{"formula": "1T-HfS2", "sg": "P-3m1", "case": "at 8 GPa", "xc": "HSE06+D3", "volume [Å³/atom]": 19}
{"formula": "Zn5S3Se2", "sg": "#119", "xc": "PET-OMat-S (machine-learned potential)", "volume [Å³/atom]": 22}
{"formula": "Sr-Mg-Cu compound SrMg2Cu", "sg": "#160", "xc": "SevenNet-l3i5 (machine-learned potential)", "volume [Å³/atom]": 27}
{"formula": "TiSiC2", "sg": "#160", "case": "uniaxial strain ε = -1% along [0001]", "xc": "SOGGA", "volume [Å³/atom]": 11}
{"formula": "cadmium zinc sulfide (CdZn4S5)", "sg": "#160", "xc": "DFT (r2SCAN)", "volume [Å³/atom]": 21}
{"formula": "thallium lead bromide (TlPbBr3)", "sg": "#161", "xc": "SevenNet-l3i5 (machine-learned potential)", "volume [Å³/atom]": 40}
{"formula": "Ru3Zn2Ge", "sg": "P2/m", "xc": "hybrid DFT (HSE06)", "volume [Å³/atom]": 13}
{"formula": "calcium palladium bromide (CaPdBr5)", "sg": "#15", "xc": "DFT (r2SCAN)", "volume [Å³/atom]": 30}
{"formula": "lutetium bismuth oxide (LuBiO3)", "sg": "#148", "xc": "PET-OMAD-S (machine-learned potential)", "volume [Å³/atom]": 15}
{"formula": "magnesium cadmium oxide (Mg3CdO4)", "sg": "#47", "xc": "PET-OMAD-S (machine-learned potential)", "volume [Å³/atom]": 10}
{"formula": "calcium indium germanide (CaInGe)", "sg": "#156", "xc": "PET-OMAD-S (machine-learned potential)", "volume [Å³/atom]": 25}
{"formula": "LaScSb", "sg": "I4/mmm", "xc": "r2SCAN-L", "volume [Å³/atom]": 29}
{"formula": "TaVB4", "sg": "P6/mmm", "xc": "PET-OMAD-S (machine-learned potential)", "volume [Å³/atom]": 8}
{"formula": "α-boron", "case": "at 7.5 GPa", "xc": "DFT (PBEsol)", "volume [Å³/atom]": 7, "expt.": "B (R-3m) at ambient pressure: volume 7.32 Å³/atom (diffraction)"}
{"formula": "Fe-Pb compound FePb", "sg": "#65", "xc": "DFT (PBEsol)", "volume [Å³/atom]": 19}
{"formula": "copper aluminum ditelluride", "sg": "#122", "case": "at 1.5 GPa", "xc": "PET-OMAD-S (machine-learned potential)", "volume [Å³/atom]": 26}
{"formula": "GaAlTe2Se", "sg": "#36", "xc": "MACE-MPA-0+D3(BJ) (machine-learned potential)", "volume [Å³/atom]": 26}
{"formula": "magnesium metavanadate", "sg": "#12", "case": "(010) biaxial strain, ε = -1.6%", "xc": "PET-OMat-S (machine-learned potential)", "volume [Å³/atom]": 14, "expt.": "unstrained MgV2O6 (C2/m): volume 11.28 Å³/atom (diffraction)"}
{"formula": "VH4O2BrCl", "sg": "#8", "xc": "hybrid DFT (HSE06)", "remark": "not the ground state", "volume [Å³/atom]": 15}
{"formula": "AgTlSnCl3F3", "sg": "#1", "xc": "SevenNet-l3i5 (machine-learned potential)", "volume [Å³/atom]": 26}
{"formula": "Sr-Mg-Zn-Al compound SrMgZnAl", "sg": "#216", "case": "at 1.5 GPa", "xc": "MS-B86bl", "volume [Å³/atom]": 23}
{"formula": "Al6As5Sb", "sg": "#156", "case": "(0001) biaxial strain, ε = +3%", "xc": "DFT (PBEsol)", "volume [Å³/atom]": 25}
{"formula": "AgCuHgGeSe4", "sg": "#82", "case": "(100) biaxial strain, ε = +0.5%", "xc": "DFT (r2SCAN)", "volume [Å³/atom]": 25}
{"formula": "Bi4Sb2S3", "sg": "#164", "case": "(0001) biaxial strain, ε = +1.5%", "xc": "PET-OMat-S+D3(BJ) (machine-learned potential)", "volume [Å³/atom]": 28}